r²SCAN gives Zr2MnFe3 in R-3m, no. 166 (spin-restricted) a formation energy of 0.19 eV per atom.

PBE gives Li2NpSi2 in I4/mmm, no. 139 a density of 5.71 g/cm³, an energy above competing phases of 82 meV/atom, a cohesive energy of 3.69 eV/atom and a states at Fermi level of 0.81 per eV per atom.

r²SCAN predicts that BaNiO2 in Cmcm, no. 63 has a density of 6.04 g/cm³, an energy above competing phases of -80 meV/atom and a cohesive energy of 5.16 eV/atom.

r²SCAN+U predicts that MnFeP2O7 in P1, no. 1 has a net magnetic moment of 0.00 μB per atom.

HSE06 gives Rb3MgH5 in I4/mcm, no. 140 a computed least direct gap of 4.06 eV.

r²SCAN+rVV10 predicts that Dy3Si2O6Cl5 in C2/m, no. 12 has a formation energy of -3.15 eV per atom.

r²SCAN+rVV10 gives LaLuSe3 in Cmcm, no. 63 a density of 6.90 g/cm³, an energy above competing phases of -10 meV/atom and a cohesive energy of 5.62 eV/atom.

r²SCAN+U+rVV10 gives Cs3CoO3I in P-1, no. 2 a formation energy of -1.49 eV per atom.

BEEF-vdW gives Be3P2 in I-42d a volume of 13.1 Å³ per atom.

HSE06 predicts that Au2SiS4 in C2/m, no. 12 has a computed least direct gap of 1.38 eV.

HSE06 predicts that TbScS3 in R32 (remark: 4f levels left out) has a computed least direct gap of 3.13 eV.

r²SCAN gives MnFe2Ir2Pt in C2/m, no. 12 a largest atomic moment of 3.84 μB, a magnetisation of 0.00 T, a size of the spin polarisation at Fermi level of 0.0 % and a lead of parallel spins over the best other order of -124.4 meV per magnetic atom.

r²SCAN predicts that Fe3PtC in Pm-3m, no. 221 has a net magnetic moment of 1.75 μB per atom.

r²SCAN+rVV10 predicts that Rb2SnO2 in P212121 has a bulk modulus of 26 GPa.

r²SCAN predicts that ScNiAl5Si3 in R3m, no. 160 has a formation energy of -0.27 eV per atom.

DD-r²SCANH predicts that B2O3-I has an excess of the least direct gap over the band gap by DD-r2SCANH of 0.27 eV.

the Hubbard-I limit (on PBEsol, with multiplets scaled to measurement) gives Eu2O2(SO4) in I-42m a charge-transfer energy from the filled bands to the 4f shell of 3.2 eV and a valence of the lanthanide in the Hubbard-I limit of 3.

PBE+U predicts that FeAlRh2O6 in P-6m2, no. 187 has a largest atomic moment of 3.53 μB and a magnetisation of 0.00 T.

r²SCAN predicts that W2Re3Be in P6_3/mmc, no. 194 has a net magnetic moment of 0.00 μB per atom.

r²SCAN gives LaYPt2In in P42/mnm a net magnetic moment of 0.00 μB per atom.

r²SCAN predicts that Mn4NiSiP4 in I-42m, no. 121 has a volume of 16.2 Å³ per atom.

HSE06 predicts that NaAuO2 in C2/m, no. 12 has a net magnetic moment of 0.00 μB per atom.

r²SCAN+rVV10 predicts that RbMnSb in P4/nmm, no. 129 has a net magnetic moment of 0.00 μB per atom.

r²SCAN+rVV10 predicts that La4O4Te3I4 in P2 has a formation energy of -2.43 eV per atom.

r²SCAN+rVV10 predicts that RbTlBr4 in I4_1/a, no. 88 has a net magnetic moment of 0.00 μB per atom.

r²SCAN+U gives CdMnO2 in P3m1 a largest atomic moment of 4.03 μB, a magnetisation of 0.00 T and a lead of parallel spins over the best other order of -50 meV per magnetic atom.

r²SCAN gives delta-RbPbI3 a density of 5.05 g/cm³, an energy above competing phases of -12 meV/atom and a cohesive energy of 2.64 eV/atom.

r²SCAN+U fit to orders, Monte Carlo gives Ac2NiO4 in I4/mmm (transition: Néel) a Néel temperature by the fit to orders of 173 K.

HSE06+D3 predicts that Cs2TlCuF6 in Fm-3m, no. 225 has a net magnetic moment of 0.00 μB per atom.

PBE gives NaLaTe2 in Fd-3m, no. 227 a volume of 35.2 Å³ per atom.

r²SCAN gives LaLu2BiO6 in Pmc2_1, no. 26 a formation energy of -3.17 eV per atom.

HSE06 predicts that Ba2MgBiSb in Pmc2_1, no. 26 has a volume of 43.6 Å³ per atom.